Task: estimate the DFT-PBEsol result for Mg2CdO3 (magnesium cadmium oxide) in P-3m1, #164.
Answer: calculated lowest direct bandgap 1.970 eV

Q: What does HSE06@PBE give for a CdMgSSe(11-20) slab in P3m1, #156 (film thickness 6.3 Å)?
A: The calculated lowest direct bandgap is 3.349 eV.

Experiment gives bulk InGaP2 (R3m) a band gap of 1.8 eV (spontaneously ordered sample, approximate value).
Q: What does HSE06@PBE give for a CuPt-type InGaP2(11-20) slab (film thickness 6.1 Å)?
A: The calculated lowest direct bandgap is 1.417 eV.

Q: What does PBE0@PBE give for a Pb2SnS2Se(010) slab in Cm, #8 (film thickness 4.3 Å)?
A: The calculated lowest direct bandgap is 2.882 eV.

Q: What does PBE+D3 give for Sb2OTe2 in C2/m (remark: doubtful: the gap is so narrow that the bands may be crossed or inverted)?
A: The calculated lowest direct bandgap is 0.135 eV.

Task: estimate the HSE06@PBE result for Li2TaNbO6 (lithium tantalum niobium oxide) in R-3, #148.
Answer: calculated lowest direct bandgap 4.931 eV

Q: What does vdW-DF-cx give for Sn3PtSe8 (tin platinum selenide) in C2/m, #12?
A: The calculated lowest direct bandgap is 0.439 eV.

Experiment gives bulk GaP (F-43m) a smallest direct gap of 2.9 eV (0 K).
Task: estimate the HSE06@PBE result for a 3C-GaP(110) slab (film thickness 7.7 Å).
Answer: calculated lowest direct bandgap 2.519 eV

Experiment gives Bi2Se3 (R-3m) a band gap of 0.3 eV (quintuple-layer structure, ARPES).
Q: What does rev-vdW-DF2 give for rhombohedral Bi2Se3?
A: The calculated lowest direct bandgap is 0.189 eV.

Task: estimate the PBE0@PBE result for a GaBAl2As2Sb2(010) slab in Cm, #8 (film thickness 10.0 Å).
Answer: calculated lowest direct bandgap 2.072 eV

Measurements on bulk TiO2 (anatase, I41/amd) find a smallest direct gap of 3.5 eV.
Q: What does DFT-PBEsol give for a bronze-phase TiO2(001) slab (film thickness 6.3 Å)?
A: The calculated lowest direct bandgap is 2.721 eV.

Task: estimate the HSEsol result for a (001) surface slab of FeS2 (iron sulfide) (thickness t ≈ 8 Å).
Answer: calculated lowest direct bandgap 2.278 eV

Task: estimate the DFT (LDA) result for an In3NP2(11-20) slab in P3m1, #156 (film thickness 7.9 Å).
Answer: calculated lowest direct bandgap 0.778 eV

Q: What does optB88-vdW give for a nanosheet of HfZrSnSe6 (hafnium zirconium tin selenide) in P312, #149 (number of layers: 1) (remark: doubtful: the gap is so narrow that the bands may be crossed or inverted)?
A: The calculated lowest direct bandgap is 0.517 eV.

In the lab, bulk WMoSe4 (alloy, P63/mmc) shows a smallest direct gap of 1.56 eV (optical absorption at room temperature).
Task: estimate the HSE06@PBE result for a nanosheet of WMoSe4 (tungsten molybdenum selenide) in Pmmn, #59 (2L).
Answer: calculated lowest direct bandgap 1.804 eV

Measurements on bulk GaSe (P-6m2) find a smallest direct gap of 2.13 eV (10 K, quoted from Cingolani 1988).
Task: estimate the PBEsol+D3(BJ) result for a sheet of GaSe in P-6m2 (2 layers).
Answer: calculated lowest direct bandgap 1.396 eV

Task: estimate the DFT-r2SCAN result for an In4GaAs2Sb3(010) slab in Cm, #8 (film thickness 6.7 Å).
Answer: calculated lowest direct bandgap 0.759 eV

In the lab, bulk Ag2Se (P212121) shows a band gap of 0.07 eV (approximate).
Task: estimate the DFT (LDA) result for the (100) surface of Ag2Se in P212121 (9.0 Å film).
Answer: calculated lowest direct bandgap 1.133 eV

Task: estimate the r2SCAN+D3(BJ) result for a sheet of InGaS2 in R3m (3 layers).
Answer: calculated lowest direct bandgap 1.424 eV

Q: What does DFT (LDA) give for tetragonal BaO2 in I4/mmm, #139?
A: The calculated lowest direct bandgap is 2.124 eV.

Q: What does PBE+rVV10L give for a nanosheet of MoSeTe in R3m, #160 (number of layers: 1)?
A: The calculated lowest direct bandgap is 1.401 eV.

Q: What does DFT-PBE give for the (11-20) surface of LuScO3 in P3m1 (5.1 Å film)?
A: The calculated lowest direct bandgap is 2.820 eV.

Q: What does RPBE give for the (110) surface of rock-salt CsF in Fm-3m (12.6 Å film) (remark: doubtful)?
A: The calculated lowest direct bandgap is 4.732 eV.

Q: What does DFT-HSE06 give for a (100) slab of Ru2GaP (ruthenium gallium phosphide) in P21, #4 (film thickness 4.8 Å) (remark: doubtful: the step to a band edge, which was taken from another method's bands, may not hold here)?
A: The calculated lowest direct bandgap is 0.429 eV.